Formula & Symmetry & Functional & Result & experiment \\
\hline
iron tungstate & Cmmm & r2SCAN+U & largest sphere-integrated spin magnetisation 4.00 Bohr magnetons & FeWO4 (P2/c): ordered moment 4.75 μB (for Fe, 30 K, neutron powder diffraction) \\
hafnium nickel aluminum silicide (Hf$_{3}$NiAl$_{3}$Si$_{2}$) & P$\bar{6}$2m & r²SCAN & average net Bader charge per Hf atom 1.38 e; average net Bader charge per Ni atom -3.24 e; average net Bader charge per Al atom 1.38 e; average net Bader charge per Si atom -2.52 e & - \\
La3Bi2Te & Immm & r2SCAN+rVV10 & ħω_p 3.26 eV; r.m.s. Fermi speed 6.28 ×10⁵ m/s; product of resistivity and mean free path 29.4 ×10⁻¹⁶ Ω m²; lowest free-carrier plasma energy 3.10 eV; ω$_{p}$,max 3.37 eV; resistivity scaling figure of merit ρλ for the best axis 28.0 ×10⁻¹⁶ Ω m² & - \\
calcium ruthenium nitride (Ca$_{2}$RuN$_{2}$) & C2/m & HSE06 & max abs(m) in Ru atomic spheres 0.83 Bohr magnetons; max abs(m) in N atomic spheres 0.20 Bohr magnetons & - \\
YFeTeO6 & P-31c & r2SCAN+U shifted to the HSE06 gap & direct absorption onset at α = 1 μm⁻¹ 3.93 eV; theoretical absorption onset energy minus bandgap 0.06 eV; direct absorption onset at α = 10 μm⁻¹ 4.61 eV; linear absorption coefficient (direct transitions, 589 nm) 0.00 per μm; photovoltaic efficiency limit of a 0.5 μm film from direct optical transitions 0.1 % & - \\
molybdenum carbide (Mo$_{5}$C$_{2}$) & C2/c & r²SCAN & number of electrons in occupied 4d states per Mo atom 5.1; barycentre of the filled part of the Mo 4d band referenced to the Fermi energy -3.03 eV; number of electrons in occupied 2p states per C atom 3.2; barycentre of the filled part of the C 2p band referenced to the Fermi energy -5.32 eV & - \\
MgCrSi$_{2}$O$_{6}$ & C2/c & r2SCAN+U & average net Bader charge per Mg atom 1.78 e; average net Bader charge per Cr atom 1.52 e; average net Bader charge per Si atom 3.32 e; average net Bader charge per O atom -1.65 e & - \\
iron vanadium telluride (Fe$_{2}$VTe$_{4}$) & C2/m & r²SCAN & unsigned on-site spin magnetic moment (Fe, w/ SOC) 3.09 Bohr magnetons; unsigned on-site spin magnetic moment (V, w/ SOC) 2.15 Bohr magnetons & - \\
VF4 & P21/c & r2SCAN+U+rVV10 & Pugh ratio (K/G) 1.21; speed of sound (longitudinal) 4.18 km/s; S-wave velocity V$_{S}$ 2.62 km/s; Debye velocity 2.89 km/s; characteristic Debye temperature Θ 375 K; κ$_{min}$ 1.0 W/mK & - \\
hafnium copper aluminum silicide (Hf$_{3}$CuAl$_{3}$Si$_{2}$) & P$\bar{6}$2m & r²SCAN & theoretical band-gap energy 0.0 eV & - \\
MnGa2Se3S & P1 & r²SCAN & m$_{e}$* 0.67 m₀ & - \\
C$_{9}$H$_{7}$ClN$_{2}$S$_{2}$ & P2$_{1}$ & r2SCAN+rVV10 & number of electrons in occupied 3p states per S atom 3.8; centre of gravity of the occupied S 3p states with respect to the top of the valence band -3.81 eV; number of electrons in occupied 3p states per Cl atom 5.0; centre of gravity of the occupied Cl 3p states with respect to the top of the valence band -4.35 eV & - \\